Computed values

GGA-PBEsol predicts that substitutional Bi on the Mg site (Bi_Mg) in ordered Mg0.25Cd0.75S0.5Se0.5 (space group R3m) (1 in 4) (remark: doubtful: the moment doesn't fit the electron count, so bands are partly filled on this k-mesh) has a net spin moment of the cell of 0.778 μB and a largest spin moment on one atom of 0.210 μB. DFT-LDA predicts that a slab model of the (10-10) surface of calcium rhodium indium germanide (Ca3RhIn3Ge2) (about 13 Å thick (on the ordered crystal's own axes), with Sr for the outermost Ca) has a work function of 2.38 eV. MS-PBEl gives the (001) surface of Ti6Ru5Ir (space group Immm) (12.9 Å film) (remark: doubtful: it includes the strain energy of another functional's geometry) a surface energy of 2.69 J/m2. DFT-LDA gives a neutral N interstitial in ScIn6GaN8 (space group Pm) (32-atom cell, from the pure elements) (remark: doubtful: it includes the strain energy of another functional's geometry) a defect formation energy of 1.20 eV. GGA-PBEsol gives substitutional Nb on the Zr site (Nb_Zr) in half-Heusler PdZrGe (space group F-43m) (1 in 8) a calculated widest gap near the Fermi level of 0.769 eV and a calculated gap between filled and empty levels of 0.000 eV. PET-OMat-S (machine-learned potential) predicts that Mg8Bi intermetallic (space group I4/mmm) has a lowest optical phonon at the zone centre (negative if imaginary) of 68.11 cm⁻¹. r2SCAN+rVV10 gives a neutral vacancy on the O sublattice (V_O) (4-fold site) in cesium iron molybdenum oxide (CsFeMo2O8) (space group P-3) (36-atom cell) (remark: not the ground state; doubtful: the cell isn't fully relaxed) a calculated widest gap near the Fermi level of 1.748 eV and a calculated gap between filled and empty levels of 0.000 eV. r2SCAN+SOC gives L10 PtV a volume of 14.0 Å³/atom. In the lab, it shows a volume of 14.08 Å³/atom (diffraction). PBEsol+DMFT gives substitutional F on the O site (F_O) (site 1 of 2) in calcium nickel oxide (CaNi4O8) (space group R-3m) (1 in 16) a largest lasting moment of a d shell in the paramagnet of 1.769 μB and a largest instantaneous moment of a d shell of 1.838 μB. rev-vdW-DF2 gives ordered In0.5Al0.5S0.25Se0.75 (space group Pm) a bulk modulus of 27 GPa. mBEEF predicts that Cd substituting for Ag (site 2 of 3) in Pt3Ag5 (space group P4/mmm) (1 in 20) (remark: doubtful: it includes the strain energy of another functional's geometry) has a substitution energy of -0.52 eV. GGA-PBEsol gives substitutional Ni on the Fe site (Ni_Fe) in oP10-iron tetraboride (1 in 8) a substitution energy of 1.58 eV. GGA-PBEsol predicts that Ca2RhZn3 (space group R-3m) has a density of states within about 0.4 eV of the Fermi level of 0.585 states/eV per atom. HSE predicts that the (11-20) surface of barium hexafluoronickelate(IV) (BaNiF6) (space group R-3m) (7.3 Å film) has a calculated band gap of 4.25 eV. MACE-MPA-0 (machine-learned potential) gives copper aluminum silicide (Cu5Al2Si) (space group I4/mmm) (remark: without LO-TO splitting) a top optical phonon of 366 cm-1. GGA-PBEsol gives the (100) surface of Ni4Cu3Al intermetallic (space group I4/mmm) (3.6 Å film) a surface energy of 2.24 J/m2. HSE predicts that TaTiMoPt intermetallic (space group I4/mmm) has a calculated band gap of 0.00 eV. CHGNet 0.3.0 (machine-learned potential) predicts that the (10-10) surface of ScPd2In2 intermetallic (space group P-3m1) (11.8 Å film) has a surface energy of 0.67 J/m2. r²SCAN gives the (110) surface of BaMg3Ga2 intermetallic (space group C2/m) (8.8 Å film) a surface energy of 0.87 J/m2. GGA-PBEsol predicts that a neutral Sr self-interstitial (Sr_i) in strontium tin selenide (SrSn2Se3) (space group P-3m1) (24-atom cell) has a calculated widest gap near the Fermi level of 0.404 eV and a calculated gap between filled and empty levels of 0.404 eV. HSE predicts that the (11-20) surface of La2NiTiO6 (space group R-3) (8.3 Å film) (remark: not the ground state) has a net moment of 0.20 μB/atom. r2SCAN+rVV10 predicts that a sheet of Hf2SnS6 (space group P-31m) (3 layers) has an electron affinity of 5.79 eV. HSE12s predicts that CaMgSb (space group I4/mmm) has a density of states within about 0.4 eV of the Fermi level of 0.169 states/eV per atom. r²SCAN predicts that the (11-20) surface of HfPdNiAl intermetallic (space group P-6m2) (8.3 Å film) has a mean distance to the nearest neighbour of 2.501 Å, a distance between the film's outermost nuclei of 6.314 Å and a shortest distance between two atoms of 2.379 Å. BEEF-vdW predicts that CaPtGe (space group P213) has an energy of formation of -0.82 eV/atom. r²SCAN predicts that ZnCu2Sr2O2Se2 (space group I4/mmm) has a lattice constant a of 4.051 Å and a lattice constant c of 18.44 Å. In experiments on it, a = 4.067, c = 18.385 Å (tetragonal Sr2Mn3Sb2O2 type, 298 K, powder X-ray diffraction). HSE12s predicts that a neutral vacancy on the Ca sublattice (V_Ca) in cesium calcium selenide (Cs2CaSe2) (space group C2/c) (30-atom cell) has a calculated widest gap near the Fermi level of 3.084 eV, a calculated gap between filled and empty levels of 0.018 eV and a largest spin moment on one atom of 0.377 μB. PET-OMat-S+D3(BJ) (machine-learned potential) predicts that substitutional Sc on the Ca site (Sc_Ca) in cubic inverse perovskite Ca3GeO (1 in 24) (remark: doubtful: the cell's symmetry or starting geometry may have kept it from a lower structure) has a substitution energy of 0.52 eV. GGA-PBEsol gives substitutional Si on the Al site (Si_Al) (3-fold site) in PdAl3 intermetallic (space group P21/m) (1 in 36) a substitution energy of 0.98 eV. HSE06+D3 gives a 2D form of VTe2H (space group R3m) (1 layer) a height between the outermost atoms of 3.674 Å and a lattice constant a of 3.400 Å. HSE gives the (001) surface of calcium gallium silicide (Ca3Ga4Si2) (space group C2/m) (16.5 Å film) a calculated band gap of 0.00 eV. DFT-LDA predicts that titanium gold nitride (Ti4AuN3) (space group P63/mmc) has a density of states within about 0.4 eV of the Fermi level of 0.438 states/eV per atom.